DFT (PBE) run on GeSi3 in R3m, In atom occupying a Si lattice site (next to 3 Ge and 1 Si), biaxial ε∥ = +1.5% in (0001) ({111} in cubic indices), 1/21 substitution finished: ΔE_sub = 1.06 eV
HSE06@PBE run on (0 1 0) AlGa3P2As2 surface in Cm, 5.9 Å slab finished: ionization potential (IP) = 5.66 eV
PET-MAD-S 1.6 (machine-learned potential) run on Ru2CuAl6 in C2/m (remark: without LO-TO splitting) finished: top zone-centre optical mode = 424 cm^-1
DFT (r2SCAN) run on ZrHfC2 in R-3m, +1% in-plane biaxial strain, (0001)-oriented (pseudocubic {111}) finished: mean density of states in a window of roughly ±0.4 eV centred on EF = 0.134 states/eV per atom
DFT (PBEsol) run on body-centered cubic tungsten, substitutional Zn dopant, site fraction 1/32 finished: cell parameter a = 3.150 Å, avg. dopant–NN distance (8 neighbors) = 2.750 Å, ΔV_atom/V_atom = -0.345 %
DFT (PBE) run on (1 0 0) MoGeSi surface in Pmn2_1, 6.7 Å slab finished: work function Φ = 4.65 eV
AM05 run on Zr5HfN6 in Pmmm, O atom occupying a N lattice site (site 4 of 4), site fraction 1/12 finished: mean density of states in a window of roughly ±0.4 eV centred on EF = 0.316 states/eV per atom
DFT (PBE) run on MoSi3C4 in P3m1, neutral Si vacancy (site 1 of 3), simulation box of 32 atoms finished: mean density of states in a window of roughly ±0.4 eV centred on EF = 0.300 states/eV per atom
DFT (PBE) run on GeSi2N4 in Imma, neutral Ge-on-Si antisite (4-fold site), 28-atom cell, from the pure elements (remark: doubtful: it includes the strain energy of another functional's geometry) finished: formation enthalpy = 2.19 eV
DFT (PBE) run on tetragonal PTO in P4mm finished: calculated maximum gap around the Fermi energy = 1.585 eV, calculated energy separation between the highest filled and lowest empty states = 1.585 eV
r²SCAN0 run on In6P3SbAs2 in P31m, O substituting for P, 1 in 9 (remark: doubtful) finished: net magnetic moment of the simulation cell (spin only) = 1 Bohr magnetons
DFT (PBE) run on hexagonal Na3Sb in P63/mmc finished: volume per atom = 29.7 Å3/atom; vs experimental value: volume 29.48 Å³/atom (diffraction)
DFT (LDA) run on Mo2TaNbO8 in Cmm2 finished: avg. distance from Nb to its 6 NNs = 2.041 Å
PBE+D3 run on Ga3InN4 in Amm2, neutral H interstitial, in-plane biaxial strain of -0.5%, (010) orientation (pseudocubic {110}), 32-atom simulation cell, elemental phases as reference (remark: doubtful: it includes the strain energy of another functional's geometry) finished: formation enthalpy = 1.52 eV
r²SCAN+rVV10 run on (1 0 0) Ca2Sr2SiGe surface in Pmn2_1, 9.8 Å slab (remark: doubtful: it includes the strain energy of another functional's geometry) finished: surface energy σ = 0.89 J/m^2
DFT (PBE) run on SnTi2Pb3O9 in Cmm2 finished: cell parameter a = 5.476 Å, b-axis lattice constant = 16.43 Å, unit cell dimension c = 4.859 Å
DFT (LDA) run on Ir2MnTiBr12 in C2 finished: maximum spin magnetic moment on a single atom = 4.128 Bohr magnetons
vdW-DF2 run on NbTaTi2Si8 in Cm finished: mean density of states in a window of roughly ±0.4 eV centred on EF = 0.390 states/eV per atom
rVV10 run on WC-type NbN in P-6m2, (11-20) surface, 8.8 Å film finished: work function Φ = 4.40 eV; vs experimental value: NbN (phase not stated): work function 3.92 eV
DFT (PBEsol) run on (11-20) CuAl surface in R-3m, 8.3 Å slab finished: work function Φ = 4.52 eV
TPSS run on Mg4TeSe3 in P-43m, Sb atom occupying a Se lattice site, site fraction 1/12 (remark: doubtful: it includes the strain energy of another functional's geometry) finished: ΔE_sub = 3.31 eV
DFT (r2SCAN) run on rock-salt potassium bromide finished: volume per atom = 36.1 Å3/atom; vs experimental value: volume 35.94 Å³/atom (diffraction)
DFT (PBEsol) run on CrAsS4, sheet (remark: not the ground state) finished: formation enthalpy = -0.27 eV atom⁻¹
DFT (PBE) run on (1 1 0) AlCuNiAg surface in P4mm, 4.1 Å slab (remark: doubtful: it includes the strain energy of another functional's geometry) finished: surface energy σ = 1.41 J/m^2
PBE+D3(BJ) run on MoSeTe in R3m finished: calculated min. direct gap = 1.306 eV
SevenNet-l3i5 (machine-learned potential) run on PtAg3 in Pm-3m finished: B0 = 124 GPa
DFT (PBEsol) run on ZnMgGe2O6 in R3 finished: volume per atom = 9.9 Å3/atom
DFT (PBE) run on TiNbSi2 in Immm, Hf substituting for Nb, 1 in 8 finished: ΔE_sub = 0.06 eV
PW91 run on CoIr2 in P-3m1, (0001) surface, 6.4 Å film finished: work function Φ = 5.35 eV
MACE-MPA-0 (machine-learned potential) run on Ge2Si3 in R3m, As atom occupying a Si lattice site (site 5 of 6), site fraction 1/24 finished: ΔE_sub = 0.05 eV
AM05 run on dicalcium germanide in Pnma finished: calculated maximum gap around the Fermi energy = 0.279 eV, calculated energy separation between the highest filled and lowest empty states = 0.279 eV
DFT (r2SCAN) run on BaFe2PAs in I4mm, (100) surface, 7.7 Å film (remark: doubtful: it includes the strain energy of another functional's geometry) finished: surface energy σ = 1.50 J/m^2